First-principles data

compound & symmetry & case & method & remark & result & lab value \\
\hline
vacancy-ordered double perovskite Rb$_2$WCl$_6$ & Fm$\bar{3}$m, #225 & - & vdW-DF-cx & - & volume 26 Å³/atom & volume 27.42 Å³/atom (293 K, diffraction) \\
tetragonal Au$_2$CdI$_4$ & P$\bar{4}$2m, #111 & - & LDA & without LO-TO splitting & highest zone-center phonon 155 cm-1 & - \\
GaAlN2 & P-4m2 & at 5 GPa & r²SCAN & - & volume 11 Å³/atom & - \\
rock-salt NaCl & Fm$\bar{3}$m, #225 & +2.4% (110) biaxial strain & GW (G0W0 from LDA) & - & calculated smallest direct gap 7.887 eV & unstrained NaCl (Fm-3m): band gap 8.97 eV \\
monoclinic CuAgGeS$_2$Te & Cm, #8 & +3% biaxial strain in (010), no Poisson relaxation & HSE06 & - & calculated smallest direct gap 1.061 eV & - \\
orthorhombic ScGaAl$_2$N$_4$ & Pmm2, #25 & +3% (001) biaxial strain & DSH & - & calculated band gap 4.4 eV & - \\
cubic LaCu$_5$ & F$\bar{4}$3m, #216 & - & rSCAN & - & formation energy -0.1 eV/atom & LaCu5 (P6/mmm): formation enthalpy -75.7 kJ/mol (298 K) \\
hexagonal CuInSn & P6$_3$mc, #186 & - & r²SCAN & - & formation energy 0.1 eV/atom & - \\
cubic Mo$_6$RuCo & Pm$\bar{3}$, #200 & - & HSE06 & doubtful & volume 15 Å³/atom & - \\
trigonal W$_2$Cu & P$\bar{3}$m1, #164 & - & PBEsol & - & resistivity times mean free path, ρλ (mean over directions) 9.309 10⁻¹⁶ Ω m²; resistivity times mean free path, ρλ (in the basal plane) 10.91 10⁻¹⁶ Ω m²; resistivity times mean free path, ρλ (along c) 7.193 10⁻¹⁶ Ω m²; Poisson's ratio (Hill average) 0.362; longitudinal speed of sound in a polycrystal 4.746 km/s; transverse speed of sound in a polycrystal 2.207 km/s & - \\
rhombohedral Ti$_2$Pt$_2$PbSi & R3m, #160 & - & evGW0@r2SCAN & - & calculated smallest direct gap 1.624 eV & - \\
trigonal AcScSO$_6$ & P312, #149 & - & r²SCAN & - & electron effective mass 0.56 m_e & - \\
cubic YScZn$_2$ & Fm$\bar{3}$m, #225 & - & SCAN & - & formation energy -0.4 eV/atom & - \\
tetra-auricupride (AuCu) & - & under uniaxial strain of +2% in the [100] direction & HSE06 & - & lowest optical phonon at the zone centre (negative if imaginary) 130.4 cm⁻¹ & - \\
tetragonal In$_2$Ga$_2$AlSb$_5$ & I$\bar{4}$m2, #119 & - & PBEsol & - & formation energy -0.1 eV/atom & - \\
LaBr2 & R3m & - & vdW-DF-cx & doubtful: the average over energy may be far from the value at the Fermi level itself, and can even change the other way & density of states within about 0.2 eV of the Fermi level 1.418 states/eV per atom & - \\
1T-NbSe2 & P-3m1 & +1.5% uniaxial strain along [1-100], other dimensions held & GFN1-xTB (tight binding) & - & density of states within about 0.2 eV of the Fermi level 1.240 states/eV per atom; mean Fermi velocity 1.959 10⁵ m/s & - \\
SrZn2GaSi & I4mm & +2.4% uniaxial strain along [100] & MS0 & - & volume 20 Å³/atom & - \\
orthorhombic Mg$_3$HgSe$_4$ & Cmmm, #65 & - & HSE06 & - & calculated band gap 0.4 eV & - \\
ZnHgSeTe & P3m1 & +3% biaxial strain in the (001) plane & r²SCAN & - & volume 30 Å³/atom & - \\
hexagonal Cd$_2$MnS$_3$ & P6$_3$mc, #186 & +3% biaxial strain in (11$\bar{2}$0), no Poisson relaxation & WC & not the ground state & magnetic moment 0.8 μB/atom & - \\
orthorhombic MoAlSi & Fdd2, #43 & - & LDA & - & calculated band gap 0.0 eV & - \\
rhombohedral AlB$_3$As$_4$ & R3m, #160 & P = 20 GPa & AM05 & - & density of states within about 0.2 eV of the Fermi level 0.167 states/eV per atom & - \\
tetragonal TaSn & I4/mmm, #139 & lattice parameters set to VSn values & HSE06 & - & density of states within about 0.2 eV of the Fermi level 0.632 states/eV per atom; mean Fermi velocity 4.783 10⁵ m/s & - \\
cubic MgScPdNi & F$\bar{4}$3m, #216 & - & HISS & - & bulk modulus 106 GPa & - \\
tetragonal Sc$_2$MgZn & P4/mmm, #123 & - & AM05 & doubtful & mean Fermi velocity 2.014 10⁵ m/s & - \\
2H-chromium disulfide & - & - & LDA & - & volume 15 Å³/atom & - \\
MoCo8 & I4/mmm & - & PBEsol & - & volume 11 Å³/atom & - \\
K2AuCuTe2 & C2/m & - & PBEsol & - & calculated band gap 1.2 eV & - \\
orthorhombic Mn$_2$CoB$_2$ & Cmmm, #65 & - & r²SCAN & - & magnetic moment 1.4 μB/atom & - \\
tetragonal YNi$_2$B$_2$C (yttrium nickel borocarbide) & I4/mmm, #139 & +2.4% (100) biaxial strain & r²SCAN & - & volume 11 Å³/atom & - \\
BaBiAsB2O7 & R3 & - & LDA & - & mean electronic relative permittivity 3.988; long-wavelength refractive index (mean over directions) 1.997; birefringence (extraordinary less ordinary index) -0.186 & - \\